Simulation summary

| Crystal | Space group | Case | Functional | Remark | Result | lab value |
|---|---|---|---|---|---|---|
| scandium indium aluminum nitride ScInAl2N4 | Pm, No. 6 | - | DFT (PBE) | - | unit-cell parameter a 5.199 Å; b lattice parameter 3.314 Å; c 5.914 Å; theoretical density 4.396 g/cm³; average nearest-neighbour interatomic distance 1.957 Å | - |
| perovskite HgTiO3 | R-3c, No. 167 | - | DFT (PBEsol) | - | unit-cell parameter a 5.367 Å; c 13.64 Å; theoretical density 8.681 g/cm³; average nearest-neighbour interatomic distance 2.026 Å | a = 5.378, c = 13.604 Å (X-ray diffraction) |
| LaTiO2S | P4/mmm | at 12 GPa | DFT (PBE) | - | unit-cell parameter a 3.920 Å; c 4.618 Å; theoretical density 5.870 g/cm³; average nearest-neighbour interatomic distance 2.192 Å; distance from titanium to the closest atom in its first coordination shell 1.960 Å; longest Ti–X distance (X = first-shell neighbor) 1.960 Å | - |
| indium gallium scandium nitride InGaSc2N4 | R3m, No. 160 | - | DFT (PBE) | - | unit-cell parameter a 3.436 Å; c 33.55 Å; theoretical density 4.799 g/cm³; average nearest-neighbour interatomic distance 2.065 Å; distance from gallium to the closest atom in its first coordination shell 1.950 Å; longest Ga–X distance (X = first-shell neighbor) 2.073 Å | - |
| γ-GaSe | R3m, No. 160 | (0001) plane strained biaxially by -2% | PBE+D3(BJ) | - | unit-cell parameter a 3.704 Å; c 24.10 Å; theoretical density 5.173 g/cm³; average nearest-neighbour interatomic distance 2.455 Å; distance from gallium to the closest atom in its first coordination shell 2.448 Å; longest Ga–X distance (X = first-shell neighbor) 2.463 Å | unstrained GaSe (hexagonal, layered): density = 5.03 g/cm³; unstrained GaSe (γ, R3m): a = 3.747, c = 23.91 Å |
| hexagonal WO3 | P6/mmm, No. 191 | - | r2SCAN meta-GGA | - | unit-cell parameter a 7.404 Å; c 3.808 Å; theoretical density 6.388 g/cm³; average nearest-neighbour interatomic distance 1.906 Å | a = 7.298, c = 3.899 Å (diffraction); WO3 (P21/c): density = 7.16 g/cm³ |
| TiGeSi | C2/c | - | DFT (PBE) | - | unit-cell parameter a 4.934 Å; b lattice parameter 8.468 Å; c 4.996 Å; theoretical density 5.429 g/cm³; average nearest-neighbour interatomic distance 2.589 Å; ∠(a, c) of the conventional cell 119.4 ° | - |
| TiSiC2 | P3m1, No. 156 | - | DFT (PBEsol) | - | unit-cell parameter a 3.247 Å; c 5.052 Å; theoretical density 3.600 g/cm³; average nearest-neighbour interatomic distance 1.916 Å | - |
| Na2CaOF2 | P4/mmm, No. 123 | uniaxially strained by +0.5% along [001] | DFT (PBE) | - | unit-cell parameter a 4.703 Å; c 4.618 Å; theoretical density 2.277 g/cm³; average nearest-neighbour interatomic distance 2.309 Å; distance from calcium to the closest atom in its first coordination shell 2.309 Å; longest Ca–X distance (X = first-shell neighbor) 2.352 Å | - |
| manganese palladium nickel arsenide Mn3Pd5Ni6As7 | P-6, No. 174 | - | DFT (PBE) | - | unit-cell parameter a 9.708 Å; c 3.619 Å | - |
| ordered RuGe0.5Si0.5 | P4/mmm, No. 123 | (110) plane strained biaxially by +2% | r2SCAN meta-GGA | - | unit-cell parameter a 2.959 Å; c 6.072 Å; theoretical density 9.468 g/cm³; average nearest-neighbour interatomic distance 2.532 Å; distance from ruthenium to the closest atom in its first coordination shell 2.513 Å; longest Ru–X distance (X = first-shell neighbor) 3.164 Å | - |
| BaBi2Cr2O7 | C2 | - | PBE+U | - | unit-cell parameter a 9.450 Å; b lattice parameter 6.010 Å; c 8.466 Å; ∠(a, c) of the conventional cell 112.4 ° | - |
| indium aluminum gallium arsenide In2AlGaAs4 | P3m1, No. 156 | 6 GPa | DFT (PBEsol) | - | unit-cell parameter a 4.033 Å; c 13.34 Å; theoretical density 5.532 g/cm³; average nearest-neighbour interatomic distance 2.442 Å; distance from arsenic to the closest atom in its first coordination shell 2.398 Å; longest As–X distance (X = first-shell neighbor) 2.562 Å | - |
| yttrium aluminum oxide YAlO3 | R-3c, No. 167 | - | DFT (PBEsol) | - | unit-cell parameter a 5.257 Å; c 12.60 Å; theoretical density 5.417 g/cm³; average nearest-neighbour interatomic distance 1.956 Å; shortest Al nearest-neighbor distance 1.888 Å | YAlO3 (perovskite, Pnma): density = 5.37 g/cm³ (single crystal) |
| sodium cobalt gallium oxide Na2CoGaO4 | P-3m1, No. 164 | 10 GPa | DFT (PBE) | - | unit-cell parameter a 2.918 Å; c 10.37 Å; theoretical density 5.182 g/cm³; average nearest-neighbour interatomic distance 2.052 Å; distance from cobalt to the closest atom in its first coordination shell 1.939 Å; longest Co–X distance (X = first-shell neighbor) 1.939 Å | - |
| hexagonal MoP | - | - | DFT (PBE) | - | unit-cell parameter a 3.241 Å; c 3.194 Å; theoretical density 7.251 g/cm³; average nearest-neighbour interatomic distance 2.460 Å | a = 3.23, c = 3.207 Å (WC type, hexagonal), density = 7.34 g/cm³ |
| cobalt antimonide CoSb2 | Pnnm, No. 58 | - | DFT (PBE) | - | unit-cell parameter a 5.612 Å; b lattice parameter 6.417 Å; c 3.405 Å; theoretical density 8.191 g/cm³; average nearest-neighbour interatomic distance 2.553 Å; shortest Co nearest-neighbor distance 2.553 Å | CoSb2 (P21/c): density = 8.34 g/cm³ (300 K) |
| NiCO3 | R-3c, No. 167 | - | DFT (PBE) | - | unit-cell parameter a 4.634 Å; c 14.90 Å; theoretical density 4.266 g/cm³; average nearest-neighbour interatomic distance 1.455 Å | a = 4.598, c = 14.723 Å (calcite type, 299 K, X-ray diffraction), density = 4.39 g/cm³ (calcite type) |
| intermetallic MnFe3Ni4 | P2/m, No. 10 | - | DFT (PBEsol) | - | unit-cell parameter a 4.317 Å; b lattice parameter 2.462 Å; c 8.206 Å; theoretical density 8.823 g/cm³; average nearest-neighbour interatomic distance 2.461 Å; ∠(a, c) of the conventional cell 99.29 ° | - |
| ruthenium cobalt nickel silicide RuCo2NiSi8 | R3m, No. 160 | (0001) plane strained biaxially by +0.75% | DFT (PBE) | - | unit-cell parameter a 3.837 Å; c 38.44 Å; theoretical density 5.106 g/cm³; average nearest-neighbour interatomic distance 2.322 Å; distance from ruthenium to the closest atom in its first coordination shell 2.409 Å; longest Ru–X distance (X = first-shell neighbor) 2.554 Å | - |
| Pb2ZrTiO6 | Amm2 | - | DFT (PBEsol) | - | unit-cell parameter a 7.934 Å; b lattice parameter 5.771 Å; c 5.939 Å; theoretical density 7.933 g/cm³; average nearest-neighbour interatomic distance 2.013 Å; distance from lead to the closest atom in its first coordination shell 2.381 Å | - |
| ordered Ge0.5Si2.5N4 | Pm, No. 6 | (001) plane strained biaxially by -1.2% | DFT (PBE) | - | unit-cell parameter a 7.623 Å; b lattice parameter 2.920 Å; c 7.770 Å; theoretical density 3.579 g/cm³; average nearest-neighbour interatomic distance 1.742 Å; distance from germanium to the closest atom in its first coordination shell 1.805 Å | - |
| ReAsF | P-6m2, No. 187 | 0.5 GPa | PBE+D3(BJ) | - | unit-cell parameter a 2.823 Å; c 12.67 Å; theoretical density 10.64 g/cm³; average nearest-neighbour interatomic distance 2.481 Å; distance from fluorine to the closest atom in its first coordination shell 2.377 Å; longest F–X distance (X = first-shell neighbor) 2.377 Å | - |
| Hf2SnSiO8 | I-4m2 | -2.4% uniaxial strain along [110] | DFT (PBE) | - | unit-cell parameter a 6.741 Å; c 6.443 Å; theoretical density 7.173 g/cm³; average nearest-neighbour interatomic distance 1.850 Å; distance from silicon to the closest atom in its first coordination shell 1.658 Å; longest Si–X distance (X = first-shell neighbor) 1.658 Å | - |
| strontium thulium manganese oxide SrTmMnO4 | Pbcn, No. 60 | - | PBE+U | - | unit-cell parameter a 5.156 Å; b lattice parameter 13.46 Å; c 5.232 Å | - |
| NaMgBO3 | C2/c, No. 15 | - | r2SCAN meta-GGA | - | unit-cell parameter a 4.994 Å; b lattice parameter 8.800 Å; c 5.496 Å; theoretical density 2.968 g/cm³; average nearest-neighbour interatomic distance 1.679 Å; ∠(a, c) of the conventional cell 100.5 ° | a = 5.013, b = 8.801, c = 5.528 Å (295 K, powder X-ray diffraction, on the paper's own axes) |
| intermetallic Mn3Co3Sn2 | P4mm, No. 99 | - | DFT (PBEsol) | not the ground state | unit-cell parameter a 3.823 Å; c 7.188 Å; theoretical density 9.154 g/cm³; average nearest-neighbour interatomic distance 2.580 Å; distance from manganese to the closest atom in its first coordination shell 2.543 Å; longest Mn–X distance (X = first-shell neighbor) 2.717 Å | - |
| Zn6S5Te | Cm, No. 8 | uniaxially strained by -1% along [100] | DFT (PBE) | - | unit-cell parameter a 20.25 Å; b lattice parameter 3.958 Å; c 6.812 Å; theoretical density 4.372 g/cm³; average nearest-neighbour interatomic distance 2.373 Å; distance from zinc to the closest atom in its first coordination shell 2.325 Å | - |
| tetragonal perovskite CsAgF3 | - | - | DFT (PBE) | - | unit-cell parameter a 6.583 Å; c 8.748 Å; theoretical density 5.218 g/cm³; average nearest-neighbour interatomic distance 2.331 Å; distance from silver to the closest atom in its first coordination shell 2.088 Å; longest Ag–X distance (X = first-shell neighbor) 2.187 Å | a = 6.489, c = 8.52 Å (powder, X-ray diffraction) |
| rubidium calcium indium phosphide RbCaInP2 | P-4m2, No. 115 | (001) plane strained biaxially by -2.4% | DFT (PBEsol) | - | unit-cell parameter a 4.510 Å; c 7.896 Å; theoretical density 3.126 g/cm³; average nearest-neighbour interatomic distance 2.830 Å; distance from phosphorus to the closest atom in its first coordination shell 2.704 Å; longest P–X distance (X = first-shell neighbor) 2.704 Å | - |
| aluminum gallium phosphide AlGa5P6 | Cm, No. 8 | (100) plane strained biaxially by +2% | DFT (PBE) | - | unit-cell parameter a 6.708 Å; b lattice parameter 11.91 Å; c 6.877 Å; theoretical density 3.611 g/cm³; average nearest-neighbour interatomic distance 2.386 Å; distance from phosphorus to the closest atom in its first coordination shell 2.381 Å | - |
| Tl2CdSnTe4 | I-42m | - | DFT (PBE) | - | unit-cell parameter a 8.690 Å; c 7.310 Å; theoretical density 6.919 g/cm³; average nearest-neighbour interatomic distance 3.034 Å; distance from thallium to the closest atom in its first coordination shell 3.644 Å; longest Tl–X distance (X = first-shell neighbor) 3.716 Å | a = 8.425 Å |